DFT results

1. C1 Ge1 Si2 (Cm, no. 8): GGA-PBE average volume per atom 15 A^3/atom
2. Al3 Co2 Cu1 W2 (Pmmm, no. 47), at 4 GPa: GGA-PBE average volume per atom 13 A^3/atom
3. Ga2 In4 Lu1 Y1 (Pmm2, no. 25), +3% biaxial strain in the (001) plane: vdW-DF-C09 average volume per atom 23 A^3/atom
4. BaSrTi₂O₆ (BST50) (Imm2, no. 44), +1.2% biaxial strain in the (010) plane: MACE-MPA-0 (machine-learned potential) average volume per atom 13 A^3/atom
5. C1 N2 Nb3 (R32, no. 155): GGA-PBE average volume per atom 11 A^3/atom
6. ReO3-type tungsten trioxide, +2.4% biaxial strain in the (001) plane: DFT-LDA average volume per atom 14 A^3/atom [experimental value: unstrained WO3 (P21/c): volume = 13.24 Å³/atom (diffraction)]
7. Ge2 Ta1 Zr1 (Immm, no. 71): PET-OMat-S (machine-learned potential) average volume per atom 18 A^3/atom
8. In1 Ni2 O6 Sb1 (R3, no. 146): GGA-PBEsol average volume per atom 11 A^3/atom
9. polar orthorhombic zirconia: GGA-PBEsol average volume per atom 11 A^3/atom [experimental value: volume = 11.28 Å³/atom (diffraction)]
10. Lu1 O8 Sc1 Ta2 (C2, no. 5), -2% biaxial strain in the (001) plane: MACE-MPA-0 (machine-learned potential) average volume per atom 11 A^3/atom
11. CoNi3Ge2Si2 (Pm): GGA-PBE average volume per atom 13 A^3/atom
12. ferroelectric LiNbO3 (R3c), -0.5% uniaxial strain along [1-100]: PET-MAD-S 1.6 (machine-learned potential) average volume per atom 11 A^3/atom [experimental value: unstrained LiNbO3 (R3c): volume = 10.61 Å³/atom (293 K, diffraction)]
13. Li2 Nb1 O6 V1 (R3̄, no. 148): MACE-MPA-0+D3(BJ) (machine-learned potential) average volume per atom 10 A^3/atom
14. Lu2PCl2Br (P2/m): PBE+D3(BJ) average volume per atom 30 A^3/atom
15. Cs2 I6 Pb1 Sn1 (P4/m, no. 83), at 4 GPa: DFT-LDA average volume per atom 38 A^3/atom
16. CdIn₂Se₄ (cadmium indium selenide) (I4̄2m, no. 121): PET-OMat-S (machine-learned potential) average volume per atom 30 A^3/atom
17. Ca1 La1 O6 Ru2 (Fm3̄m, no. 225): GGA-PBE average volume per atom 12 A^3/atom
18. Al1 Ga1 In2 P4 (Cm, no. 8): PET-MAD-S 1.6+D3(BJ) (machine-learned potential) average volume per atom 23 A^3/atom
19. rhombohedral bismuth selenide (R3̄m, no. 166), +3% biaxial strain in the (0001) plane: GFN1-xTB (tight binding) average volume per atom 26 A^3/atom [experimental value: unstrained Bi2Se3 (R-3m): volume = 28.38 Å³/atom (diffraction)]
20. K (potassium) (Im3̄m, no. 229): r2SCAN meta-GGA average volume per atom 76 A^3/atom [experimental value: volume = 72.23 Å³/atom (78 K, diffraction)]
21. zinc-blende molybdenum mononitride: GGA-PBE average volume per atom 13 A^3/atom [experimental value: MoN (P63mc): volume = 10.01 Å³/atom (diffraction)]
22. Ba2 O6 Ti1 Zr1 (P4/mmm, no. 123), +2% biaxial strain in the (110) plane: r2SCAN meta-GGA average volume per atom 14 A^3/atom
23. alpha-cristobalite germanium dioxide: GGA-PBEsol (remark: doubtful) average volume per atom 15 A^3/atom [experimental value: GeO2 (P42/mnm): volume = 9.20 Å³/atom (diffraction)]
24. LiPdGa2 (Fm-3m), at 5 GPa: MS2 average volume per atom 13 A^3/atom [experimental value: LiPdGa2 (Fm-3m) at ambient pressure: volume = 13.87 Å³/atom (diffraction)]
25. SiO₂ (silica) (C2/c, no. 15): GGA-PBEsol average volume per atom 15 A^3/atom [experimental value: SiO2 (P3221): volume = 12.56 Å³/atom (diffraction)]
26. Cd2 O1 Se1 (R3̄m, no. 166): SevenNet-l3i5 (machine-learned potential) average volume per atom 18 A^3/atom
27. C1 Mo1 N1 Ta1 (R3m, no. 160): PET-MAD-S 1.6 (machine-learned potential) average volume per atom 11 A^3/atom
28. Li2BeSiO4 (C2221), -1.5% biaxial strain in the (001) plane: SevenNet-0 (machine-learned potential) average volume per atom 9 A^3/atom [experimental value: unstrained Li2BeSiO4 (Pc): volume = 8.88 Å³/atom (diffraction)]
29. Fe3 Ni1 O4 (Pmmm, no. 47), -1% biaxial strain in the (001) plane: PET-OMat-S (machine-learned potential) average volume per atom 10 A^3/atom
30. Ge3 N8 Zr3 (Imm2, no. 44), +2% uniaxial strain along [001]: MACE-MPA-0 (machine-learned potential) average volume per atom 13 A^3/atom
31. Al1 Ga1 In4 N6 (Cm, no. 8): r2SCAN meta-GGA average volume per atom 14 A^3/atom
32. rock-salt GaAs (Fm-3m): DFT-LDA average volume per atom 18 A^3/atom [experimental value: GaAs (F-43m): volume = 22.59 Å³/atom (diffraction)]